Simulation summary

MgFe6Ga6 (space group P6/mmm, hexagonal)
functional: PBEsol
density: 7.444 g cm⁻³
avg. NN distance rNN: 2.499 Å
lattice parameter along the a axis: 4.923 Å
cell parameter along the c axis: 8.267 Å
⟨dNN⟩ (Fe site, 10-fold coordination): 2.494 Å

ScSb3Se2Te4 (space group Pm, monoclinic)
functional: PBE+D3(BJ)
volume per atom: 29.0 Å^3/atom

ordered In0.25Al0.75P (space group R3m, rhombohedral)
functional: WC
volume per atom: 21.9 Å^3/atom

Ga5PAs4 (space group R3m)
functional: LDA
remark: doubtful: it includes the strain energy of another functional's geometry
E_form: -0.33 eV per atom

ZrAu2 (space group I4/mmm, tetragonal)
functional: PBEsol
(ρλ)_ab: 26.51 10⁻¹⁶ Ω m²
c-axis resistivity–mean free path product: 41.74 10⁻¹⁶ Ω m²

Nb5Si3 (space group I4/mcm, tetragonal)
functional: PBE
density of states N(E) averaged over approximately EF ± 0.4 eV: 0.421 states/eV per atom

Ru2PtNi (space group P3m1, trigonal), biaxially strained by -1% in the (0001) plane
functional: PBEsol
calculated band gap Eg: 0.00 eV

SrCaZrVO6 (space group Pmmm, orthorhombic)
functional: PBEsol
density: 4.885 g cm⁻³
avg. NN distance rNN: 2.103 Å
lattice parameter along the a axis: 3.993 Å
b: 5.578 Å
cell parameter along the c axis: 5.585 Å
⟨dNN⟩ (V site, 6-fold coordination): 1.927 Å

B1 ZrC
functional: LDA
volume per atom: 12.4 Å^3/atom
measured: volume = 12.98 Å³/atom (298 K, diffraction)

Al4PAs2Sb (space group Pmm2, orthorhombic), under uniaxial strain of +0.5% in the [001] direction
functional: PBEsol
calculated direct band gap: 0.849 eV

PbSiGe2 (space group R3m, rhombohedral)
functional: SCAN
density of states N(E) averaged over approximately EF ± 0.2 eV: 0.141 states/eV per atom

RuRh (space group P2/m)
functional: PBE
⟨dNN⟩ (Rh site, 12-fold coordination): 2.703 Å